MgPb4S3Se2 in I4mm, tetragonal by DD-r2SCANH → computed electronic band gap 1.35 eV
Ag2CdSnBr6 in R3 by evGW0@r2SCAN → computed electronic band gap 3.48 eV
LiBa2AgP2 in P-6m2 by HSE06 hybrid DFT → computed smallest direct gap 1.368 eV
Al3CoRu2 in P-3m1, trigonal by AM05 → V/N 12.6 Å3/atom
CdZnSSe in P-4m2 by r2SCAN meta-GGA → εs 9.5
Mg2K2Si2O7 in P-31m, trigonal, P = 1.5 GPa by DFT (PBEsol) → frequency of the lowest Γ-point optical mode (negative values denote imaginary frequencies) 131.8 cm^-1
Fr2AsOF5 in I4mm, tetragonal by DFT (PBEsol) → GH 5.68 GPa, Hill-averaged Young's modulus 15.29 GPa, elastic tensor component C11 24.08 GPa, elastic tensor component C12 12.82 GPa, elastic tensor component C13 13.01 GPa, elastic tensor component C33 24.18 GPa
TaPd6Al in P4/mmm by HSE06 hybrid DFT → V/N 14.8 Å3/atom
ordered In0.75Ga0.25P0.25Sb0.75 in Amm2, orthorhombic by DFT (PBEsol) → DOS within ~0.4 eV of EF 0.139 states/eV per atom, GH 21.61 GPa, Hill-averaged Young's modulus 56.24 GPa, VRH Poisson's ratio 0.301, empirical Vickers hardness estimate 3.263 GPa, vL (polycrystal) 3.725 km/s
monoclinic NiP2 by DFT (PBEsol) → V/N 14.2 Å3/atom [measured: volume = 14.50 Å³/atom (diffraction)]
TaMg2N3 in C2/c, monoclinic by optB86b-vdW → computed smallest direct gap 2.378 eV
Cu3Pt in Pmmm, orthorhombic by DFT (PBEsol) → vt (polycrystal) 2.215 km/s, θD^el 320.5 K
MoSnS3Te in P3m1, trigonal by mBEEF (remark: doubtful: it includes the strain energy of another functional's geometry) → formation energy per atom -0.27 eV per atom
MoW2TaSi8 in Pmmm, orthorhombic by HSE06 hybrid DFT → DOS within ~0.4 eV of EF 0.170 states/eV per atom
CuScSe2 in R-3m, rhombohedral by HSE06 hybrid DFT (remark: without LO-TO splitting) → highest Γ-point phonon frequency 319 cm^-1
ZnB2O4 in C2/c, monoclinic by HSE06 hybrid DFT (remark: doubtful: it includes the strain energy of another functional's geometry) → formation energy per atom -2.25 eV per atom
TaScO4 in I41md, tetragonal by DFT-LDA → V/N 11.5 Å3/atom
Mg2SrAs2 in P-3m1, trigonal, +3% [0001] uniaxial strain by GW (G0W0 from PBEsol) → computed smallest direct gap 2.206 eV
RuC2 in Immm, orthorhombic by r2SCAN+rVV10 → DOS within ~0.4 eV of EF 0.256 states/eV per atom
Ir3V in Pm-3m, cubic by TPSS (remark: doubtful: it includes the strain energy of another functional's geometry) → relative energy E_rel (reference: P63/mmc structure) 19.37 meV/atom
Ge2Si in P-62m, hexagonal by DFT (PBEsol) → mass density 5.484 g/cc, average nearest-neighbour interatomic distance 2.681 angstrom, cell length a 7.104 angstrom, length of lattice vector c 3.603 angstrom, avg. 1NN shell distance (Ge site) 2.864 angstrom
RhNaRb2I4Br2 in C2/m, monoclinic, P = 1 GPa by DFT (PBEsol) (remark: doubtful) → ε∞ (isotropic average) 4.758, direction-averaged n(0) 2.181
Hf2YB6 in P6/mmm, hexagonal by PET-OMAD-S (machine-learned potential) → formation energy per atom -0.90 eV per atom
Al3Cu3NbTa in P4mm, tetragonal, biaxially strained by +3% in the (001) plane by rev-vdW-DF2 → computed electronic band gap 0.00 eV
ordered AlP0.5Sb0.5 in R3m, rhombohedral by r2SCAN meta-GGA → cell length a 4.113 angstrom, length of lattice vector c 20.27 angstrom, mass density 3.467 g/cc, average nearest-neighbour interatomic distance 2.452 angstrom, distance from antimony to the closest atom in its first coordination shell 2.592 angstrom, largest Sb–ligand distance in the first coordination shell 2.662 angstrom
Mg4GeSe5 in I4/m, tetragonal, biaxially strained by +1% in the (001) plane by MACE-MPA-0 (machine-learned potential) → V/N 21.7 Å3/atom
La2OSeF2 in R-3m, rhombohedral by DFT (PBEsol) → elastic tensor component C13 57.11 GPa, elastic tensor component C33 160.2 GPa, elastic tensor component C44 46.02 GPa, VRH Poisson's ratio 0.295, vL (polycrystal) 5.071 km/s, vt (polycrystal) 2.735 km/s
WHf2N in Immm, orthorhombic by optB86b-vdW → DOS within ~0.2 eV of EF 0.581 states/eV per atom, avg. Fermi velocity vF 3.217 10⁵ m/s
ordered LiScS0.5Te1.5 in C2, monoclinic, using the Li2In2STe3 cell parameters by HSE06 hybrid DFT → computed electronic band gap 2.40 eV
ordered CaS0.2Se0.8 in Immm, orthorhombic by r2SCAN meta-GGA → V/N 25.5 Å3/atom
Ir10ReMn in C2/m, monoclinic by DFT-LDA (remark: doubtful: it includes the strain energy of another functional's geometry) → formation energy per atom -0.08 eV per atom
GaZrGe2 in I4/mmm, tetragonal by DFT (PBEsol) → bulk modulus K 104 GPa